We ran MACE-MPA-0 (machine-learned potential) on a neutral missing H atom (v(H)) (site 2 of 2) in clinohedrite (CaH₂ZnSiO₅) (supercell size: 40 atoms, reference: pure elements) and found that its formation energy is 2.3 eV. We ran r2SCAN+D3(BJ) on Rh substituting for Si (site 2 of 2) in SiSe2 (space group P21/c) (1 in 8) and found that its substitution energy is 1.9 eV. When hexagonal Ce1 Hg3 (space group #194) is calculated with MACE-MPA-0 (machine-learned potential), the elastic constant C44 is 13.49 GPa, the Poisson's ratio (Hill average) is 0.340, the longitudinal speed of sound in a polycrystal is 2.319 km/s, the transverse speed of sound in a polycrystal is 1.141 km/s and the elastic Debye temperature is 129.3 K. We ran DFT (r2SCAN) on orthorhombic Ag5 Ba6 Pd1 (100) (space group #65) (8.4 Å thin film) and found that its density of states within about 0.2 eV of the Fermi level is 0.835 states/eV per atom. We ran r2SCAN+SOC on a Sn-for-In substitution (Sn(In)) in hexagonal Hf6 In2 Pd1 (space group #189) (on 1 of 6 sublattice sites) and found that its density of states within about 0.4 eV of the Fermi level is 0.813 states/eV per atom. Experimentally, CdI2 (P63mc) has a band gap of 3.2 eV (an indirect gap, at an unstated temperature, by optical absorption, on a single crystal). We ran HISS on a sheet of CdI2 (space group R-3m) (1 layer) and found that its theoretical band gap is 3.8 eV. When the (111) surface of Pd6Ag2B (space group Fm-3m) (4.6 Å film) is calculated with DFT (PBEsol), the work function is 5.1 eV. We ran rev-vdW-DF2 on a neutral Te interstitial (Teᵢ) in orthorhombic GST124 (GeSb₂Te₄) (space group #55) (supercell size: 28 atoms, reference: pure elements) and found that its formation energy is 0.3 eV. When a neutral missing Al atom (v(Al)) (next to 8 Al and 2 Rh) in triclinic Al11 La1 Rh1 (space group #2) (26 atoms/cell) is calculated with MS1, the density of states within about 0.4 eV of the Fermi level is 0.383 states/eV per atom. We ran TASK on D019 Co₃Pt (0001) (space group #194) (4.1 Å thin film) and found that its theoretical band gap is 0.0 eV. We ran hybrid DFT (HSE06) on neutral interstitial C (Cᵢ) in tetragonal Ca1 N1 Rh1 (space group #131) (supercell size: 24 atoms, reference: pure elements) (remark: doubtful: it includes the strain energy of another functional's geometry) and found that its formation energy is 1.8 eV. We ran DFT (r2SCAN) on tetragonal Ag7 Cu3 (101) (space group #123) (8.5 Å thin film) and found that its mean distance to the nearest neighbour is 2.668 Å, its distance between the film's outermost nuclei is 7.625 Å and its shortest distance between two atoms is 2.412 Å.